Formula  Space group  System  experiment  Functional  Remark  Result
TaP  P-6m2  -  -  PBE  -  average DOS within approximately ±0.2 eV of the Fermi level 0.151 states/eV per atom; mean Fermi speed 4.010 10⁵ m/s; Hill shear modulus 125.1 GPa; modulus of elasticity (Hill average) 311.1 GPa; C11 290.7 GPa; C12 116.7 GPa
cubic Pb2HfTiO6  Fm-3m, #225  +1.5% equibiaxial strain in (001)  -  PBEsol  -  density 9.290 g/cc; average nearest-neighbor distance 2.147 Å; minimum distance from Pb to its nearest neighbors 2.845 Å; longest Pb bond length in the first coordination shell 2.879 Å; out-of-plane strain normal to (001) -0.956 %
WMoO6  P4212  -  -  HSE06@PBE  -  calculated minimum vertical band gap 2.110 eV
tetragonal LuSi2NbO8  I-4m2, #119  -  -  PBEsol  -  Hill shear modulus 103.1 GPa; modulus of elasticity (Hill average) 267.4 GPa; C11 410.1 GPa; C12 67.11 GPa; C13 139.9 GPa
orthorhombic MnAs  Pnma, #62  -  MnAs (NiAs type, P63/mmc): ordered moment = 3.5 μB (powder, for Mn, 130 K, magnetic form factor extrapolated to zero scattering vector, neutron diffraction)  r2SCAN  doubtful: this method may have relaxed the cell to another structure than the given one  average DOS within approximately ±0.2 eV of the Fermi level 0.395 states/eV per atom; spin polarisation of the electronic states near the Fermi level 7.95 %; maximum local spin moment 3.775 μB
zinc-blende InP  F-43m  -1% uniaxial strain along [110]  -  PET-OMat-S (machine-learned potential)  -  elastic strain energy 0.695 meV atom⁻¹; σ (uniaxial, tension positive) -0.839 GPa
orthorhombic ordered Ta0.5Nb0.5N  Pmm2, #25  -  -  MACE-MPA-0 (machine-learned potential)  -  V/N 10.9 Å^3/atom
AuPd  P4/mmm  on the lattice of AuCu  -  WC  -  calculated energy band gap 0.00 eV
NaYMn3O8  P3m1  -  -  r2SCAN  -  magnetic moment 0.69 μ_B/atom
phenacite-type Ge3N4  -  -  Ge3N4 (phase not stated): formation enthalpy = -65.3 kJ/mol (298 K)  RPBE+D3  doubtful: it includes the strain energy of another functional's geometry  formation enthalpy 0.05 eV per atom
cubic PbSnO3  Pm-3m, #221  at p = 20 GPa  -  CHGNet 0.3.0 (machine-learned potential)  -  polycrystalline longitudinal elastic wave velocity v_l 5.830 km/s; transverse acoustic velocity v_T in polycrystalline form 2.610 km/s; Debye temperature derived from elastic moduli 375.8 K
MgCdCl4  -  sheet  -  HSE06  -  calculated minimum vertical band gap 5.881 eV
rhombohedral InPbS  R-3m, #166  -  -  rev-vdW-DF2  -  a 3.762 Å; lattice parameter c 42.84 Å; density 6.720 g/cc; average nearest-neighbor distance 2.696 Å; minimum distance from Pb to its nearest neighbors 3.040 Å; longest Pb bond length in the first coordination shell 3.040 Å
tetragonal LaYAl2O6  P4/mmm, #123  at p = 5 GPa  -  PBE  -  a 3.740 Å; lattice parameter c 7.476 Å; density 5.999 g/cc; average nearest-neighbor distance 2.013 Å; minimum distance from La to its nearest neighbors 2.645 Å; longest La bond length in the first coordination shell 2.683 Å
Mo3WS4Se4  -  sheet  -  PBE  doubtful  ionization potential (IP) 5.19 eV
GdInN2  R-3m  +3% biaxial strain in the (0001) plane  -  PBE  -  a 3.587 Å; lattice parameter c 15.96 Å; density 8.406 g/cc; average nearest-neighbor distance 2.460 Å; minimum distance from N to its nearest neighbors 2.458 Å; longest N bond length in the first coordination shell 2.465 Å
trigonal Hf2ZrC3  P-3m1, #164  -  -  PBEsol  -  formation enthalpy -1.00 eV per atom
tetragonal NaSnP  P4/nmm, #129  in the NaZnP lattice  -  revPBE  -  average DOS within approximately ±0.2 eV of the Fermi level 0.678 states/eV per atom
TaNbSi2  R-3m  at 10 GPa  -  r2SCAN  -  average DOS within approximately ±0.2 eV of the Fermi level 0.548 states/eV per atom
Ni3Cu3Sn2  R3m  at 5 GPa  -  PBEsol  -  average DOS within approximately ±0.2 eV of the Fermi level 0.440 states/eV per atom
orthorhombic Li2HOCl  Pnma, #62  -1.2% equibiaxial strain in (001)  -  PBEsol  -  longest Li bond length in the first coordination shell 1.921 Å; out-of-plane strain normal to (001) 1.320 %
rock-salt RbCl  Fm-3m  -  volume = 35.60 Å³/atom (diffraction)  r²SCAN+D3(BJ)  -  V/N 35.1 Å^3/atom
L12 NbRu3  -  -1.6% equibiaxial strain in (001)  -  PBEsol  -  density 11.69 g/cc; average nearest-neighbor distance 2.679 Å; minimum distance from Nb to its nearest neighbors 2.679 Å; longest Nb bond length in the first coordination shell 2.725 Å; out-of-plane strain normal to (001) 1.798 %
trigonal ordered Ga0.875Al0.125N  P3m1, #156  +1% equibiaxial strain in (0001)  -  PBE  -  calculated energy band gap 2.03 eV
orthorhombic Ba3Al2Si2  Immm, #71  (100) plane strained biaxially by +3%, remaining dimensions unchanged  -  PET-OMAD-S (machine-learned potential)  -  elastic strain energy 12.52 meV atom⁻¹; average in-plane stress (σ_xx + σ_yy)/2 (tensile > 0) 2.034 GPa
NiRu2  P-3m1  -  -  SevenNet-0 (machine-learned potential)  -  formation enthalpy 0.13 eV per atom
cubic LaAlO3  Pm-3m, #221  +0.75% equibiaxial strain in (001)  -  PET-OMAD-S (machine-learned potential)  -  elastic strain energy 1.370 meV atom⁻¹; average in-plane stress (σ_xx + σ_yy)/2 (tensile > 0) 2.699 GPa
LaScAl2O6  P4/mmm  on the lattice of LaYAl2O6  -  r²SCAN+D3(BJ)-ATM  doubtful  hole effective mass (harmonic mean over directions) 0.870 m₀
orthorhombic Ge2ZrSiO6  Pmm2, #25  -  -  PBEsol  -  calculated minimum vertical band gap 2.226 eV
hexagonal ScCuCr3O8  P63mc, #186  -  -  PBE+U  -  maximum local spin moment 2.620 μB
1T-NiTe2  P-3m1  -1% uniaxial strain along [0001]  -  PBE+D3(BJ)  -  average DOS within approximately ±0.2 eV of the Fermi level 0.522 states/eV per atom; mean Fermi speed 6.097 10⁵ m/s; elastic strain energy 0.633 meV atom⁻¹; σ (uniaxial, tension positive) -0.697 GPa
rhombohedral MgPbSSe  R3m, #160  (11-20) plane strained biaxially by -2.4%, remaining dimensions unchanged  -  HSE06@PBE  -  calculated energy band gap 1.11 eV